First-principles data

crystal & space group & case & lab value & functional & remark & result \\
\hline
CuFe$_{2}$Se$_{4}$ & C2/m, no. 12 & - & - & HISS & doubtful: it relaxed to a cell whose proportions differ from the given one's by over 8% & net magnetization 0.7 μ_B/atom \\
Co$_{2}$Ni$_{5}$PdPt & P$\bar{1}$, no. 2 & P-1 order with 100% unlike pairs & - & EAM (force field) & - & volume 12 Å^3/atom \\
Hf$_{3}$MgN$_{4}$ & I4/mmm, no. 139 & - & - & mBEEF & - & mean density of states in a window of roughly ±0.2 eV centred on E$_{F}$ 0.192 states/eV per atom \\
HfPt$_{2}$S$_{6}$ & P$\bar{3}$1m, no. 162 & - & - & r²SCAN+D3(BJ) & - & calculated band-gap energy 1.2 eV \\
CInTiW & P6$_{3}$mc, no. 186 & - & - & SevenNet-0 (machine-learned potential) & without LO-TO splitting & highest phonon wavenumber at q = 0 (without LO–TO splitting) 546 cm-1 \\
GaRu$_{4}$Sc$_{2}$Zn & P4/mmm, no. 123 & - & - & vdW-DF2 & - & formation energy from the elements -0.3 eV atom⁻¹ \\
Bi$_{2}$FeO$_{6}$Ti & R$\bar{3}$, no. 148 & -1.5% biaxial strain in the (0001) plane & - & DFT (r2SCAN) & - & net magnetization 0.4 μ_B/atom \\
hexagonal La2O3 & P-3m1 & - & - & PBEsol+D3(BJ) & doubtful & hole effective mass m$_{h}$* harmonically averaged over directions 1.471 mₑ \\
CdS$_{5}$Sr$_{4}$ & I4/mmm, no. 139 & - & - & DFT-PBEsol & - & Debye characteristic temperature from elastic data 319.8 K \\
Ag$_{2}$Ca & Imma, no. 74 & +1% biaxial strain in the (001) plane & unstrained Ag2Ca (Imma): volume 23.05 Å³/atom (diffraction) & DFT (r2SCAN) & - & volume 23 Å^3/atom \\
Ag$_{2}$CaLa$_{2}$S$_{6}$Sr & Pm, no. 6 & - & - & r²SCAN0 & - & calculated band-gap energy 3.1 eV \\
AcLi$_{2}$NaP$_{2}$ & P$\bar{3}$m1, no. 164 & +1.6% uniaxial strain along [0001], other dimensions held & - & DFT (r2SCAN) & - & median ħω of optical transitions 4.334 eV \\
MnRu2Ga & R-3m & +1.5% biaxial strain in the (10-10) plane & - & PET-OMat-S (machine-learned potential) & - & volume 14 Å^3/atom \\
Pb$_{3}$S$_{3}$SeSn & R3m, no. 160 & - & - & TASK & doubtful & hole effective mass m$_{h}$* harmonically averaged over directions 0.153 mₑ \\
In$_{5}$PdY$_{3}$ & P$\bar{6}$2m, no. 189 & -0.75% uniaxial strain along [1-100] & - & DFT-PBEsol & - & volume 23 Å^3/atom \\
Pt5NiSnSi2 & I-4m2 & on the lattice of Pt5NiGeSi2 & - & AM05 & - & mean density of states in a window of roughly ±0.2 eV centred on E$_{F}$ 0.325 states/eV per atom \\
Cd$_{6}$S$_{2}$Se$_{3}$Te & Pm, no. 6 & -1.6% uniaxial strain along [001] & - & HSE06@PBE & - & calculated minimum direct band gap 1.132 eV \\
Pr$_{3}$Sn & Pm$\bar{3}$m, no. 221 & - & - & DFT-PBEsol & - & mean density of states in a window of roughly ±0.2 eV centred on E$_{F}$ 5.852 states/eV per atom; mean carrier speed at the Fermi energy 0.660 10⁵ m/s; spin polarization around the Fermi energy 84.47 %; maximum site-projected spin moment 2.171 μ_B \\
S$_{2}$Se$_{2}$Te$_{2}$Zr$_{3}$ & P1, no. 1 & P1 order with 60% unlike pairs & - & r²SCAN+D3(BJ) & - & E − E(P1 order, 67% unlike pairs) 1.114 meV atom⁻¹ \\
Pb4HgTe5 & I4/mmm & +1% biaxial strain in the (001) plane & - & GFN1-xTB (tight binding) & - & ΔE vs. the undeformed cell 4.830 meV atom⁻¹; mean biaxial stress (tension positive) 2.590 GPa \\
AsGeSc$_{4}$Te$_{2}$ & P2/m, no. 10 & - & - & OFR2 & - & mean density of states in a window of roughly ±0.2 eV centred on E$_{F}$ 0.325 states/eV per atom \\
boron monophosphide & P6$_{3}$/mmc, no. 194 & -1.5% biaxial strain in the (0001) plane & - & DFT (LDA) & - & hole effective mass m$_{h}$* harmonically averaged over directions 0.282 mₑ \\
Cl$_{2}$FLa & R3m, no. 160 & +0.5% uniaxial strain along [1-100] & - & PET-MAD-S 1.6+D3(BJ) (machine-learned potential) & - & ΔE vs. the undeformed cell 0.139 meV atom⁻¹; uniaxial stress σ (positive in tension) 0.395 GPa \\
HgSSeZn & P2/m, no. 10 & - & - & PET-OMAD-S (machine-learned potential) & - & frequency of the lowest Γ-point optical mode (negative values denote imaginary frequencies) -112.3 cm-1 \\